Computed values

| formula | space group | case | functional | remark | calculated energy gap [eV] | measured |
|---|---|---|---|---|---|---|
| matlockite PbFCl | - | - | PBE0 | - | 5.28 | optical gap 4.59 eV (single crystal, transmission edge) |
| calcium titanium oxide | P4mm | same cell size and shape as PbTiO3 | PBEsol | doubtful: it relaxed to a cell whose proportions differ from the given one's by over 8% | 2.32 | unstrained CaTiO3 (perovskite, Pnma): band gap 3.56 eV |
| ilmenite CdTiO3 | R-3 | -1% biaxial strain in the (0001) plane | HSE06 | - | 4.65 | CdTiO3 (R-3): band gap 3.98 eV (film, 125.07 nm, UV-Vis transmission) |
| Au1 Cu2 Sn1 | Fm-3m | - | r²SCAN | - | 0.00 | - |
| Ba2 Ca1 O6 Te1 | I4/m | - | HSE06@PBE | - | 4.77 | - |
| Nb1 Sn1 Te4 | P3m1 | (0001) in-plane biaxial strain of -0.75% | rVV10 | - | 0.00 | - |
| Bi1 K1 O6 Ti2 | P4/mmm | - | GW (G₀W₀@PBEsol) | - | 3.33 | K0.5Bi0.5TiO3 (alloy, P4mm): optical gap 3.01 eV (ceramic, direct-gap Tauc plot, UV-visible Tauc plot) |
| GeSi2 | P-3m1 | - | PBE | - | 0.58 | - |
| GaAlO3 | R3c | - | HSEsol | - | 5.69 | GaAlO3 (alloy, R-3c): band gap 6.45 eV (film, XPS energy-loss onset) |
| Ge1 Hf1 O3 | Pm-3m | - | PBE0 | - | 3.31 | - |
| strontium stannate | P4/mbm | - | TASK | - | 2.75 | SrSnO3 (Pnma): band gap 3.9 eV (powder, 295 K, UV-Vis-NIR reflectance) |
| Al1 Ga5 P6 | P3m1 | uniaxial strain ε = +0.5% along [1-100] | GLLB-SC | - | 2.20 | - |
| Bi1 Mg1 Mn2 Sb1 | P3m1 | - | r²SCAN | - | 0.00 | - |
| Ge4 Pb1 Si3 | P3m1 | - | r2SCAN+rVV10 | - | 0.00 | - |
| wurtzite aluminium phosphide | P63mc | uniaxial strain ε = -1% along [1-100] | BLYP | - | 2.08 | unstrained AlP (phase not stated): band gap 2.45 eV (approximate) |
| Al1 As1 Fe1 Mn1 | P21 | - | PBE | - | 0.00 | - |
| hafnium pentatelluride | Cmcm | - | HSE06 | doubtful: the step to a band edge, which was taken from another method's bands, may not hold here | 0.00 | band gap 0.03 eV (single crystal, 185 K, ARPES) |
| Ti2CO | R-3m | -1% biaxial strain in the (11-20) plane | LAK | - | 0.00 | - |
| AlSb | F-43m | - | HSE06@PBE | - | 1.73 | band gap 1.65 eV (indirect) |
| B1 N2 Sc1 | P3m1 | - | PBE0 | - | 3.85 | - |
| hexagonal sodium antimonide | - | +3% strain along the [1-100] axis, no transverse cell relaxation | r²SCAN | - | 0.90 | Na3Sb (hexagonal, P63/mmc): band gap 1.1 eV (n-type photocathode) |
| BaCaHfZrO6 | Pmmm | - | PBE0@PBE | - | 5.97 | - |
| C1 Ge3 Hf1 Si3 | Pmm2 | (100) in-plane biaxial strain of -2% | PBEsol | - | 0.00 | - |
| Zn2CdHgTe4 | Cm | - | HSE06 | - | 1.32 | - |
| Rh3Al4 | Cm | - | r²SCAN | - | 0.00 | - |
| zinc-blende GaSb | F-43m | - | PBE0 | - | 1.45 | band gap 0.72 eV (cubic, 300 K) |
| Al1 Ba1 H1 Si1 | P3m1 | (10-10) in-plane biaxial strain of +1% | HSE06@PBE | - | 1.12 | - |
| Cd4 S3 Se1 | C2/m | (001) in-plane biaxial strain of -1.5% | PBE | - | 0.00 | - |
| C3 Ge1 Si8 | Cm | uniaxial strain ε = +2% along [001] | LAK | - | 0.00 | - |
| As1 In3 P2 | Cc | uniaxial strain ε = -1% along [001] | PBE0@PBE | - | 1.59 | - |
| lithium gallium sulfide | P-3m1 | (0001) in-plane biaxial strain of -1.5% | HSE06 | - | 2.20 | unstrained LiGaS2 (Pna21): band gap 4.15 eV |
| thallous fluoride | Fm-3m | - | HSE06 | - | 2.88 | - |